Within DFT (PBE), the ordered Zr0.5Ti0.5O2(010) surface (space group P21212, No. 18) (10.3-Å-thick slab) is found to have a valence band maximum below the vacuum level of 6.70 eV.
A 2D sheet of WSeTe (space group P-3m1, No. 164) (1 layer thick) was studied in r2SCAN+D3(BJ) (remark: doubtful), where its valence band maximum below the vacuum level equals 5.49 eV.
the ordered In0.2Al0.8P(11-20) surface (space group R3m, No. 160) (7.8-Å-thick slab) was studied in DFT (PBEsol), where its valence band maximum below the vacuum level equals 5.66 eV.
Within r2SCAN meta-GGA, a 2D sheet of bismuth tellurium chloride (BiTeCl) (space group P63mc, No. 186) (1 layer thick) (remark: doubtful) is found to have a valence band maximum below the vacuum level of 6.11 eV.
Within DFT (PBE), the (001) surface of stannic sulfide (SnS2) (space group Fd-3m, No. 227) (7.8-Å-thick slab) is found to have a valence band maximum below the vacuum level of 5.96 eV. Experimentally, SnS2 (2H polytype, hexagonal layered, P-3m1) has an ionisation energy of 6.44 eV (single crystal, (001) face, 300 K, XPS valence band and secondary electron cut-off).
Within HSE06@PBE, the (100) surface of zinc monoxide (ZnO) (space group P42/mnm, No. 136) (8.3-Å-thick slab) is found to have a valence band maximum below the vacuum level of 7.16 eV. Experiment gives ZnO (P63mc) an ionisation energy of 8 eV (approximate).
Within HSEsol, the (001) surface of rutile TiO2 (space group P42/mnm) (4.5 Å film) is found to have a valence band maximum below the vacuum level of 6.46 eV. In experiments on it, the ionisation energy is 7.57 eV (single crystal, (001) face, UPS work function plus XPS valence-band edge).
The (11-20) surface of indium gallium aluminum arsenide InGaAlAs3 (space group P3m1, No. 156) (8.2-Å-thick slab) was studied in HSE06@PBE, where its valence band maximum below the vacuum level equals 5.47 eV.